Computed values

Within GGA-PBEsol, MgZnO2 [R3m] (+1.2% biaxial strain in the (0001) plane) is found to have a lowest Γ-point phonon frequency excluding acoustic modes (imaginary reported as negative) of 119.8 cm^-1, an average electronic part of the relative permittivity of 3.949, a n_avg (long-wavelength limit, mean over directions) of 1.987 and a Δn (n_e − n_o) of -0.051.

HFeSe2 [P-1] was studied in PW91, where its magnetic moment equals 0.00 μB per atom.

Within GGA-PBEsol, rhombohedral CaCN2 [#166] is found to have a hole effective mass (harmonic mean over directions) of 0.835 mₑ.

rhombohedral Fe3Co [#166] (under uniaxial strain of -0.5% in the [11-20] direction) was studied in GGA-PBE (remark: doubtful), where its magnetic moment equals 1.36 μB per atom. Experiment gives unstrained Fe3Co (phase not stated) a saturation moment per atom of 2.5 μB (approximate peak value of Fe-Co alloys near this composition).

Ti2C [Fd-3m] (+0.8% biaxial strain in the (110) plane) was studied in GFN1-xTB (tight binding), where its volume per atom equals 12.8 Å³ per atom.

trigonal AgAuBr2 [#156] was studied in PBE+D3(BJ), where its volume per atom equals 26.4 Å³ per atom.

Within MACE-MPA-0 (machine-learned potential), monoclinic Ge3Si [#12] (under uniaxial strain of +1% in the [001] direction) is found to have an energy difference ΔE with respect to the unstrained lattice of 0.811 meV per atom and a uniaxial normal stress (compression negative) of 1.154 GPa.

hawleyite (CdS) (ε_biax = -1.5% in the (110) plane) was studied in PET-OMAD-S (machine-learned potential), where its energy difference ΔE with respect to the unstrained lattice equals 2.856 meV per atom and its mean in-plane normal stress in the tension-positive convention equals -1.242 GPa.

B1 RbF was studied in RPBE, where its total-energy difference E − E_Pm-3m equals -124.0 meV per atom.

Cd4S2SeTe [P3m1] was studied in Stillinger-Weber (force field), where its isotropic shear modulus μ (Hill approximation) equals 30.33 GPa, its Young's modulus E in the Hill approximation equals 76.42 GPa, its c11 equals 92.90 GPa, its c12 equals 33.18 GPa, its c13 equals 30.76 GPa and its c33 equals 102.7 GPa.

Within GGA-PBE, WMoSe2Te2 [P-6m2] is found to have an effective mass of electrons of 0.69 mₑ.

Within DFT-LDA, trigonal InAlPAs [#156] is found to have a volume per atom of 23.4 Å³ per atom.

Within GGA-PBE, TaMo3C4 [Pm-3m] is found to have a bulk modulus of 330 GPa.

trigonal YbMn2SbBi [#156] (under uniaxial strain of +1.6% in the [0001] direction) was studied in GGA-PBEsol (remark: doubtful), where its density of electronic states g(E) within roughly 0.2 eV on either side of the Fermi level equals 0.283 states/eV per atom.

orthorhombic Na5Cl3Br2 [#71] (cell parameters taken from Ag5Cl3Br2) was studied in GGA-PBE, where its effective mass of electrons equals 0.35 mₑ.

Within rVV10, trigonal TiSi2C3 [#156] (remark: doubtful: it includes the strain energy of another functional's geometry) is found to have an enthalpy of formation of -0.15 eV per atom.

Within PW91, a 2D sheet of In2TeSe (remark: doubtful) is found to have a CBM depth below vacuum of 4.35 eV.

Within SCAN, CdVO3 [P4mm] (remark: doubtful) is found to have a degree of spin polarisation around E_F of 80.73 %.

orthorhombic CaAgPO4 [#63] was studied in MACE-MPA-0+D3(BJ) (machine-learned potential), where its lowest Γ-point phonon frequency excluding acoustic modes (imaginary reported as negative) equals 43.97 cm^-1.

Within DFT-LDA, a 2D sheet of VSeTe (cell parameters taken from MoSeTe) is found to have a magnetic moment of 0.22 μB per atom.

tetragonal Zn2SSe [#129] was studied in DFT-LDA, where its density of electronic states g(E) within roughly 0.2 eV on either side of the Fermi level equals 0.261 states/eV per atom.

monoclinic Na2CrFeF6 [#12] (ε_biax = -2% in the (001) plane) was studied in GGA-PBE (remark: doubtful), where its density of electronic states g(E) within roughly 0.2 eV on either side of the Fermi level equals 0.480 states/eV per atom.

Within GGA-PBEsol, CaHgF3 [R3c] is found to have a lattice parameter a of 6.098 Å, a cell length c of 15.30 Å, a ρ of 6.018 g/cm^3 and a mean NN distance of 2.298 Å.

orthorhombic TiPtSiGe [#26] (+4.5% biaxial (001) strain at constant perpendicular cell length) was studied in LAK, where its calculated E_gap equals 0.00 eV.

Within GGA-PBE, LiCr2InF8 [I422] (+2.4% biaxial strain in the (001) plane) (remark: doubtful) is found to have a hole effective mass (harmonic mean over directions) of 4.787 mₑ.

monoclinic SiGe [#6] (under uniaxial strain of +0.8% in the [010] direction) was studied in GGA-PBE, where its volume per atom equals 22.2 Å³ per atom.

monoclinic InGaAlAs3 [#8] was studied in GGA-PBE, where its ρ equals 4.730 g/cm^3, its mean NN distance equals 2.514 Å, its lattice parameter a equals 15.41 Å, its lattice parameter b equals 4.154 Å, its cell length c equals 9.949 Å and its β angle of the conventional unit cell equals 105.8 degrees.

Within rev-vdW-DF2, monoclinic MnNi2SnS6 [#8] (ε_biax = +3% in the (001) plane) is found to have a maximum first-shell S–neighbour separation r_max of 2.617 Å and an out-of-plane strain ε_⊥ for the (001) orientation of -2.071 %.

Within RPBE, bcc Nb is found to have a density of electronic states g(E) within roughly 0.2 eV on either side of the Fermi level of 1.561 states/eV per atom and an average band velocity magnitude at E_F of 5.418 10⁵ m/s.

cubic VCo2Al [#225] was studied in GGA-PBEsol, where its ρ equals 7.082 g/cm^3, its mean NN distance equals 2.461 Å, its lattice parameter a equals 5.684 Å and its average Co-site bond length (8 nearest neighbors) equals 2.461 Å. Experimentally, it has a = 5.77 Å.

Within DFT-LDA, monoclinic In2GaAl2P5 [#8] is found to have an effective mass of electrons of 0.12 mₑ.

Within SevenNet-0 (machine-learned potential), monoclinic YScAl2N4 [#10] (ε_biax = -1.5% in the (001) plane) is found to have a volume per atom of 10.7 Å³ per atom.